Computed values

We ran PBE on Zr$_3$Hf$_2$C$_5$ (R-3m, #166) (+0.5% equibiaxial strain in (10-10)) and found that its average volume per atom is 13.0 Å^3/atom.
We ran PET-OMat-S (machine-learned potential) on YZn3C2 (P6/mmm) and found that its heat of formation is 0.63 eV/atom.
When WVZrC$_2$ (R3m, #160) is calculated with PBEsol, the N(E) within ~0.2 eV of E$_F$ is 0.333 states/eV per atom, the polarization-averaged intraband plasma energy is 4.157 eV, the intraband plasma energy for polarisation parallel to the basal plane is 4.164 eV, the Drude ħω_p (c-axis component) is 4.145 eV, the ρ × λ (directional average) is 15.08 10⁻¹⁶ Ω m² and the ρ$_{0λ}$ within the basal plane is 15.07 10⁻¹⁶ Ω m².
We ran PBEsol on β-tin nitride and found that its bulk modulus K is 114 GPa. As measured, Sn3N4 (γ, spinel, Fd-3m) has a bulk modulus of 149 GPa (equation of state).
When indium antimonide is calculated with PET-OMat-S (machine-learned potential) (remark: without LO-TO splitting), the highest-frequency Γ mode without LO–TO splitting is 161 1/cm. Measurements on it find a highest zone-centre phonon of 184.8 cm⁻¹.
We ran PBE on Mg$_2$Pb$_3$S$_4$Se (R3m, #160) and found that its density is 6.096 g/cm3, its average nearest-neighbor distance is 2.815 angstrom, its lattice parameter along the a axis is 4.043 angstrom, its length of lattice vector c is 50.66 angstrom and its average of the 6 shortest interatomic distances from the Mg site is 2.727 angstrom.
We ran MACE-MPA-0 (machine-learned potential) on Mg$_2$SnCdO$_4$ (Imm2, #44) and found that its heat of formation is -1.78 eV/atom.
We ran HSE06@PBE on Ge$_5$SiN$_8$ (R-3m, #166) (-3% equibiaxial strain in (0001)) and found that its computed bandgap is 3.29 eV.